Computed values

When AlBO3 (R-3c) is measured, the volume is 7.91 Å³/atom (diffraction). DFT-PBE gives calcite-type aluminium orthoborate (space group R-3c) a cell volume per atom of 8.2 A^3/atom.
DFT (LDA) gives Na6CSe (space group P-6m2) a density of electronic states g(E) within roughly 0.2 eV on either side of the Fermi level of 0.179 states/eV per atom.
PET-OMat-S (machine-learned potential) gives Fe3Pb2 (space group R-3m) a cell volume per atom of 17.8 A^3/atom.
DFT-PBE predicts that TaVO5 (space group I4mm) (remark: doubtful) has a ΔHf of -2.40 eV atom⁻¹.
DFT-r2SCAN gives europium dihydride (EuH2) (space group Fm-3m) (remark: doubtful) a density of electronic states g(E) within roughly 0.2 eV on either side of the Fermi level of 0.738 states/eV per atom and a spin polarization P close to the Fermi level of 90.18 %.
DFT-PBE gives Cd4HgTe5 (space group P3m1) an orientationally averaged effective hole mass (harmonic average) of 0.160 m_e.
DFT-PBEsol predicts that GaAl3As4 (space group Amm2) (-2.4% biaxial strain in the (100) plane) has a unit-cell parameter a of 4.084 Å, a b of 7.838 Å, a lattice constant c of 11.07 Å, a calculated density of 4.221 g/cm³, a mean nearest-neighbour distance of 2.421 Å and a minimum first-shell distance around As of 2.419 Å.
In the lab, InS (Pnnm) shows a = 4.443, b = 10.642, c = 3.94 Å (diffraction, on the paper's own axes) and a density of 5.18 g/cm³. DFT-PBEsol gives orthorhombic indium(II) sulfide a unit-cell parameter a of 4.357 Å, a b of 10.70 Å, a lattice constant c of 3.952 Å, a calculated density of 5.294 g/cm³, a mean nearest-neighbour distance of 2.517 Å and a minimum first-shell distance around In of 2.517 Å.